Formula	Space group	Case	Method	Remark	Result	experimental value
BeZnCd2SeTe3	Cm, No. 8	-	SG4	-	calculated band gap 0.86 eV	-
Zr2AuC(100)	Cmcm, No. 63	6.5 Å film	AM05	-	work function 2.95 eV	-
MgZr3Pt2PdIn2	Cm, No. 8	neutral In_Zr (13-fold site), 27-atom cell, from the pure elements	DFT (PBEsol)	-	defect formation energy 1.28 eV	-
Ir8Pd	I4/mmm	-	DFT (PBEsol)	-	density of states within about 0.2 eV of the Fermi level 1.034 states/eV per atom	-
Rb2NaZrOF5	I4mm, No. 107	-	HSE06 hybrid DFT	-	calculated widest gap near the Fermi level 6.876 eV; calculated gap between filled and empty levels 6.876 eV	-
TiV3	Fm-3m, No. 225	neutral Va_Ti, 32-atom cell, V-rich	r2SCAN meta-GGA	-	defect formation energy 1.95 eV	-
β-MoNi4	-	-	DFT (PBEsol)	-	volume 11.2 Å³ per atom	volume 11.66 Å³/atom (diffraction)
La2PdAgGe2	P-6m2, No. 187	-	DFT (PBEsol)	-	volume 22.9 Å³ per atom	-
TaMoReSe6	-	sheet	MVS	-	ionization potential 5.46 eV	-
Fe2Ir3Zn(110)	P4/mmm, No. 123	7.6 Å film	PBEsol+DMFT	-	largest lasting moment of a d shell in the paramagnet 2.372 μB; largest instantaneous moment of a d shell 2.693 μB	-
ordered Cd0.5Hg0.5Se0.25Te0.75	Pmm2, No. 25	Br_Te (site 1 of 2), 1 in 12	r2SCAN meta-GGA	doubtful	substitution energy -0.22 eV	-
Fe7Rh	Im-3m, No. 229	neutral Fe_Rh, 32-atom cell, Rh-rich	OFR2	doubtful: it includes the strain energy of another functional's geometry	defect formation energy 0.44 eV	-
TaSn2(0001)	P6_222, No. 180	4.9 Å film	DFT (PBEsol)	-	surface energy 1.26 J/m²	-
La6GeTe5	C2/m, No. 12	-	r2SCAN meta-GGA	-	volume 33.9 Å³ per atom	-
HfGeSiN4	I2_12_12_1, No. 24	neutral Va_Ge, 28-atom cell	PBEsol+SOC	doubtful: the cell, or its vacuum, may be too small for this result	net spin moment of the cell 1.996 μB; largest spin moment on one atom 0.431 μB; largest orbital moment on one atom, in size 0.002 μB	-
Hf2TaMoSi2(100)	Pmn2_1, No. 31	7.0 Å film	DFT (PBEsol)	-	surface energy 2.91 J/m²	-
Ti2FeRh2CuAl2	P-4m2	neutral Ti-on-Fe antisite, 32-atom cell	r2SCAN+rVV10	doubtful	density of states within about 0.4 eV of the Fermi level 0.444 states/eV per atom; spin polarisation near the Fermi level 13.16 %; net spin moment of the cell 3.599 μB; largest spin moment on one atom 1.625 μB	-
YScAu2Ga2	P-3m1	-	SevenNet-0 (machine-learned potential)	-	volume 19.8 Å³ per atom	-
Ba3Sn2O7	I4/mmm	In substituting for Sn, 1 in 4	HSE06 hybrid DFT	doubtful: the cell isn't fully relaxed	substitution energy 2.83 eV	-
CdIn4P4Se(11-20)	R3m, No. 160	6.3 Å film	PET-OMat-S (machine-learned potential)	-	surface energy 0.55 J/m²	-
Ti10Si7	P-31m, No. 162	neutral Va_Ti (site 2 of 3), 34-atom cell	DFT (PBEsol)	-	density of states within about 0.4 eV of the Fermi level 0.749 states/eV per atom	-
α′-Ag3In	Pm-3m	-	rMS-RPBEl	-	calculated band gap 0.00 eV	-
TiNb	P4/nmm	(110) surface, 6.9 Å film	PET-OMat-S (machine-learned potential)	-	surface energy 1.67 J/m²	-
LaPt2Ge(001)	Pnma, No. 62	8.8 Å film	HSE06 hybrid DFT	-	density of states within about 0.2 eV of the Fermi level 0.278 states/eV per atom	-
CrCo4(001)	I4/m, No. 87	5.2 Å film	r2SCAN meta-GGA	doubtful: the cells may be in different spin or electronic states, so their differences needn't come from the stated change	surface energy 2.45 J/m²	-
Pd4CuAl3	P4/mmm	neutral Pd vacancy (8-fold site), 32-atom cell	r2SCAN meta-GGA	-	density of states within about 0.4 eV of the Fermi level 0.315 states/eV per atom	-
Pd12Zn3Bi	P4/mmm, No. 123	neutral Bi_Pd (site 3 of 5), 32-atom cell, from the pure elements	PET-OMat-S (machine-learned potential)	-	defect formation energy 0.07 eV	-
KInTe2(100)	I4/mcm, No. 140	8.6 Å film	HSE06 hybrid DFT	-	electron affinity 3.56 eV	-
Hf6AlN	R-3	(11-20) surface, 12.4 Å film	DFT (PBEsol)	-	surface energy 2.15 J/m²	-
CoTeI	Pmmn, No. 59	-	r2SCAN+rVV10	-	energy of formation -0.28 eV per atom	-
RbScO2	I-42d	(110) surface, 4.2 Å film	HSE06 hybrid DFT	-	surface energy 0.99 J/m²	-
SrMgHfPt2	I-4m2, No. 119	Co_Pt, 1 in 10	HSE06 hybrid DFT	-	density of states within about 0.4 eV of the Fermi level 0.477 states/eV per atom	-